First-principles data

crystal	symmetry	case	method	remark	result	measured
Ir2Rh	#141	(001) face, 5.7 Å film	GGA-PBEsol	-	work function 5.30 eV	-
B4AlSb2PAs2	Imm2	-	BEEF-vdW	-	hole mass (harmonic mean over directions) 0.229 m_e; energy of mixing from B4AlP3As2 and B4AlSb3As2 in the Imm2 structure 2.058 meV/atom	-
Mo	Im-3m	-	r2SCAN+rVV10	-	density of states within about 0.4 eV of the Fermi level 0.602 states/eV per atom	-
Fr2TlAlF6	#225	(110) face, 9.6 Å film	GGA-PBEsol	-	electron affinity 2.32 eV	-
hexagonal ditantalum nitride	#162	substitutional Y on the Ta site, 1 in 18	HSE06	-	density of states within about 0.4 eV of the Fermi level 0.226 states/eV per atom	-
In2SSeTe	-	neutral antisite Se on the Te sublattice in a sheet, 35-atom cell, from the pure elements	LDA	doubtful: it includes the strain energy of another functional's geometry	defect formation energy -0.51 eV	-
Cu2CdSiS4	I-42m	(100) surface, 13.5 Å film	LDA	-	surface energy 1.08 J/m²	-
Mg2IrCu3	#166	neutral antisite Ir on the Cu sublattice, 24-atom cell	r²SCAN	-	density of states within about 0.4 eV of the Fermi level 0.457 states/eV per atom	-
L21 MnCo2Al	-	substitutional Fe on the Mn site, 1 in 8	GGA-PBEsol	-	density of states within about 0.4 eV of the Fermi level 0.616 states/eV per atom; spin polarisation near the Fermi level 65.44 %; net spin moment of the cell 33.05 μB; largest spin moment on one atom 2.649 μB	-
Y4PdZn2Al	-	(10-10) film, about 7 Å thick ({211} on the underlying cubic axes)	GGA-PBEsol	-	work function 3.29 eV	-
chalcopyrite zinc silicon arsenide	-	substitutional Ga on the Si site, 1 in 8	HSE06	-	theoretical widest gap near the Fermi level 1.811 eV; theoretical gap between filled and empty levels 0.000 eV	undoped ZnSiAs2 (I-42d): band gap = 1.7 eV
Zr8Au	#139	(100) face, 19.1 Å film	LDA	doubtful: it includes the strain energy of another functional's geometry	surface energy 2.13 J/m²	-
Hf4AgAu3Cu16	#215	-	MACE-MPA-0 (machine-learned potential)	-	transverse speed of sound in a polycrystal 2.304 km/s; elastic Debye temperature 318.3 K	-
Zr3GeO8	#121	substitutional Mo on the Ge site, 1 in 4	r2SCAN+D3(BJ)	doubtful: differences from other cells or methods may come from unequal k-meshes, smearings or other settings	largest spin moment on one atom 1.155 μB	-
CoPt2	#189	(10-10) face, 12.6 Å film	GGA-PBEsol	-	work function 5.38 eV	-
Ba2Au4GaGe3	#115	neutral H interstitial defect, 30-atom cell	HSE12s	doubtful: the average over energy may be far from the value at the Fermi level itself, and can even change the other way	density of states within about 0.4 eV of the Fermi level 0.380 states/eV per atom	-
Sr2GeO4 (strontium orthogermanate)	#70	(010) face, 13.0 Å film	r2SCAN+D3(BJ)-ATM	-	theoretical smallest direct gap 3.223 eV	-
ReOF2	#12	freestanding sheet, 2 layers	HISS	-	theoretical band gap 0.00 eV	-
A15 Mo3Ge	-	substitutional Co on the Ge site, 12.5% Co	r²SCAN	-	density of states within about 0.4 eV of the Fermi level 0.552 states/eV per atom	-
LiZrPtGa	#216	neutral Zr vacancy, 32-atom cell, from the pure elements	SCAN	doubtful: it includes the strain energy of another functional's geometry	defect formation energy 2.29 eV	-
Mg4PtCu	#97	(100) face, 9.6 Å film	HSE12s	-	theoretical band gap 0.00 eV	-
CaMg6Cu6	#12	neutral Cu vacancy (site 1 of 2), 26-atom cell, from the pure elements	GGA-PBEsol	-	defect formation energy 0.98 eV	-
hexagonal yttrium indium oxide	#185	substitutional Hf on the Y site (site 2 of 2), 1 in 6	r2SCAN+D3(BJ)	-	substitution energy 1.06 eV	-
Fe8Co2Si	#12	(100) face, 20.6 Å film	PET-OMat-S (machine-learned potential)	-	surface energy 2.76 J/m²	-